Simulation summary

| Compound | Symmetry | Case | Theory | Remark | Theoretical E_gap [eV] | experiment |
|---|---|---|---|---|---|---|
| gallium bismuth sulfide GaBiS2 | R-3m, #166 | - | r²SCAN | - | 0.0 | - |
| Sr2CuMnO3Se | P4/nmm, #129 | - | HSE03 | - | 0.0 | - |
| Au4ZnCdO8 | F-43m | - | HSE | doubtful: the cells may be in different spin or electronic states, so their differences needn't come from the stated change | 0.0 | - |
| Ir-Co-Pt compound Ir2CoPt | P4mm, #99 | spins up-up-down-down | r²SCAN | - | 0.0 | - |
| Ga5AlP4Sb2 | P3m1 | - | HSE | - | 0.2 | - |
| BaAg2Pd | Cmcm | +1.6% biaxial strain in the (100) plane | GGA-PBEsol | - | 0.0 | - |
| CdPb4S4Se | R3m | +2.25% uniaxial strain along [11-20], other dimensions held | GW (G₀W₀@r²SCAN) | - | 1.0 | - |
| CaNi2Sb2O4Se2 | I4/mmm, #139 | +2.4% uniaxial strain along [110] | PBEsol+DMFT | - | 0.0 | - |
| nickel indium oxide NiIn2O4 | Imma, #74 | - | GGA-PBEsol | - | 0.0 | - |
| Ca-In-Sn compound CaInSn | P63/mmc, #194 | at 1.5 GPa | HISS | - | 0.0 | - |
| cubic potassium cadmium fluoride | Pm-3m, #221 | - | GGA-PBEsol | - | 2.9 | - |
| magnesium titanium tin oxide Mg4TiSnO8 | P-1, #2 | -1.5% biaxial strain in the (001) plane | GGA-PBEsol | - | 2.6 | - |
| C6H6F8O6 | C2/c, #15 | at 1 GPa | HSE06+D3(BJ) | - | 6.5 | - |
| strontium orthoplumbate | P21/c, #14 | - | HSE | - | 3.1 | Sr2PbO4 (orthorhombic Pbam): band gap = 1.75 eV (powder, 300 K, UV-Vis diffuse reflectance) |
| AlSiO3 | P-31m, #162 | +1% biaxial strain in the (0001) plane | QSGW | - | 9.0 | - |
| Ag2TeBr6 | R-3 | - | RS-DDH | - | 3.0 | - |
| beryllium mercury zinc selenide BeHgZn2Se4 | R3m, #160 | +3% uniaxial strain along [0001], other dimensions held | TPSS | - | 0.3 | - |
| Ca2Hf2S3O3 | Fmm2, #42 | - | PBE0 | - | 3.3 | - |
| Bi2S2Se | Immm | - | r²SCAN0 | - | 2.0 | - |
| iron indium gallium boride Fe6InGaB | P-6, #174 | no spin | r²SCAN+rVV10 | - | 0.0 | - |
| ordered AgCd0.5Zn1.5GaS4 | P1, #1 | +3% uniaxial strain along [010], other dimensions held | vdW-DF-cx | - | 1.5 | - |
| ferrocene (C10H10Fe) | P21/c, #14 | at 1 GPa | GW (G₀W₀@HSE06) | - | 5.4 | - |
| Ru-Al compound Ru3Al5 | C2/m, #12 | - | r²SCAN | - | 0.0 | - |
| Mg6Te5Se | C2/m | +2.4% shear strain between [001] and [010] | HSE | - | 1.1 | - |